Simulation summary

| Crystal | Symmetry | Case | experimental value | Method | Remark | Result |
|---|---|---|---|---|---|---|
| BaGeAs2O8 | C2/m, No. 12 | -3% (001) biaxial strain, out-of-plane dimension fixed | - | GW (G₀W₀@r²SCAN) | - | calculated smallest direct gap 6.191 eV |
| MgSc2HfO6 | R3 | - | - | GW (G₀W₀@HSE06) | - | calculated smallest direct gap 7.466 eV |
| HgCd3STe3 | P3m1 | - | - | HSE12 | - | calculated smallest direct gap 0.920 eV; hole mass (harmonic mean over directions) 0.215 m_e |
| ScNbO4 | C2/m, No. 12 | - | ScNbO4 (monoclinic wolframite-type, P2/c): band gap = 4.8 eV (powder, UV-vis diffuse reflectance) | DD-RSH-CAM | - | calculated smallest direct gap 6.854 eV |
| AlO | Immm | on the lattice of GaO | - | DSH | - | calculated smallest direct gap 4.450 eV |
| hexagonal La2O3 | P-3m1, No. 164 | under uniaxial strain of +1.5% in the [1-100] direction | La2O3 (C-form, Ia-3): optical gap = 5.6 eV (film, onset of strong absorption, UV absorption edge) | HSE06 hybrid DFT | - | calculated smallest direct gap 5.411 eV; energy relative to the unstrained cell 0.894 meV/atom; uniaxial stress, positive in tension 1.139 GPa |
| Lu2Si2S7 | C2/m, No. 12 | - | - | HSE06 hybrid DFT | - | calculated smallest direct gap 3.078 eV |
| Cu2ZnSiS2Se2 | Fmm2, No. 42 | - | - | OFR2 | - | calculated smallest direct gap 0.903 eV |
| ordered Sc0.8Ga0.2N | Immm, No. 71 | in the Sc4InN5 lattice | - | HSE06 hybrid DFT | - | calculated smallest direct gap 1.911 eV |
| Bi2Ge2O7 | C2/m | - | - | B3PW91 | - | calculated smallest direct gap 3.522 eV |
| GaAl4AsSb4 | R3m, No. 160 | biaxial ε∥ = -1.5%, (0001) plane | - | r2SCAN meta-GGA | doubtful: the gap is so narrow that the bands may be crossed or inverted | calculated smallest direct gap 0.103 eV |
| LaAg4In | F-43m, No. 216 | - | - | DFT-LDA | doubtful: the gap is so narrow that the bands may be crossed or inverted | calculated smallest direct gap 0.611 eV |